* Cu₂Co (#164), (0001)-plane biaxial strain: -1.5%: MEAM (force field) volume per atom 11 Å^3/atom
* BiSn₂Ag₆Ni₃ (#156): DFT (PBEsol) volume per atom 17 Å^3/atom
* Ba2SrRuS6 (I4/m), at 4.5 GPa: DFT (PBEsol) calculated band gap 0.0 eV
* Ag2AlGaS2Te2 (C2): revTPSS (remark: doubtful: it includes the strain energy of another functional's geometry) E_form -0.4 eV/atom
* alpha-Pd₃Nb, (001)-plane biaxial strain: -1.2%: r2SCAN meta-GGA lattice constant a 3.858 Å, c-axis length 8.134 Å, ρ 11.31 g cm⁻³, avg. NN distance r_NN 2.728 Å, minimum distance from Nb to its nearest neighbors 2.728 Å, longest center-to-vertex distance in the Nb coordination polyhedron 2.803 Å; vs experiment: unstrained Pd3Nb (I4/mmm): a = 3.87, c = 7.96 Å (diffraction)
* chalcopyrite-type CuPN₂: HSE06 hybrid DFT calculated minimum direct energy gap 3.756 eV, hole effective mass m_h* harmonically averaged over directions 1.613 m_e
* Al₇InAs₇P (#8): r²SCANh calculated minimum direct energy gap 2.261 eV
* WMnMg₂O₆ (#14), AFM stacking of FM (001) layers: r2SCAN meta-GGA ρ 6.011 g cm⁻³, avg. NN distance r_NN 1.958 Å
* 3C-Ag: MACE-MPA-0 (machine-learned potential) Voigt–Reuss–Hill shear modulus 26.23 GPa, Young's modulus (Voigt–Reuss–Hill average) 71.14 GPa, elastic modulus C11 100.3 GPa, elastic modulus C12 73.50 GPa, elastic modulus C44 40.98 GPa, Hill-averaged Poisson ratio 0.356; vs experiment: shear modulus 30 GPa (fcc), Young's modulus 82.7 GPa (isotropic), C11 122.2 GPa, C12 97.3 GPa, C44 45.3 GPa (single crystal, 298 K), Poisson's ratio 0.38 (bulk)
* ZnSnEu₃Te₅ (#160), at 1 gigapascals: r2SCAN meta-GGA DOS within ~0.2 eV of E_F 0.838 states/eV per atom, spin polarisation of the electronic states near the Fermi level 96.45 %, highest spin magnetic moment among all atomic sites 6.928 Bohr magnetons
* MnTl₂F₄ (#139): r2SCAN meta-GGA ρ 7.328 g cm⁻³, avg. NN distance r_NN 2.284 Å, lattice constant a 4.202 Å, c-axis length 13.85 Å, average nearest-neighbor distance at the 9-coordinate Tl site 2.940 Å
* Zn₂SrSb₂ (#164): rev-vdW-DF2 DOS within ~0.2 eV of E_F 0.045 states/eV per atom